Calculated properties

Calculations on a two-dimensional (2D) nanosheet of β-gallium monosulfide (space group P6_3/mmc) (1 monolayer) with HSE06@PBE yield an ionization potential of 6.81 eV. In experiments on GaS (P63/mmc), the ionisation energy is 6.5 eV (ultraviolet photoemission in ultrahigh vacuum).